Simulation summary

[PET-OMat-S (machine-learned potential)] Ba2SrCaTi4O12 (space group I4/mmm): average volume per atom = 12.6 A^3/atom
[LDA] NaMoN3 (space group Pm-3m, No. 221): average volume per atom = 12.0 A^3/atom
[PBE] Mg2Cd3ZnTe6 (space group C222, No. 21): average volume per atom = 34.5 A^3/atom
[PBEsol] CsSrBr3 (space group Pnma, No. 62), -2.25% uniaxial strain along [010]: average volume per atom = 39.2 A^3/atom
[PBEsol] Ru2FeTa (space group Fm-3m): average volume per atom = 14.2 A^3/atom
[PET-MAD-S 1.6 (machine-learned potential)] Ta4CN (space group P312), +0.8% biaxial strain in the (11-20) plane: average volume per atom = 13.7 A^3/atom
[SevenNet-l3i5 (machine-learned potential)] ordered PdGe0.5Si0.5 (space group P2_1, No. 4) (remark: doubtful: it relaxed to a cell whose proportions differ from the given one's by over 8%): average volume per atom = 15.3 A^3/atom
[SevenNet-l3i5 (machine-learned potential)] Zn (space group R-3m): average volume per atom = 15.1 A^3/atom [experiment: Zn (P63/mmc): volume = 15.21 Å³/atom (diffraction)]
[PW91] cubic Pb2ScTaO6 (space group Fm-3m): average volume per atom = 13.7 A^3/atom
[PBEsol] Pb2ZrNbO6 (space group P4/mmm), at 20 GPa: average volume per atom = 12.5 A^3/atom
[r2SCAN] Cs2MoNaF6 (space group Fm-3m, No. 225): average volume per atom = 17.2 A^3/atom
[PBE] In3N2As (space group I-4m2, No. 119): average volume per atom = 19.9 A^3/atom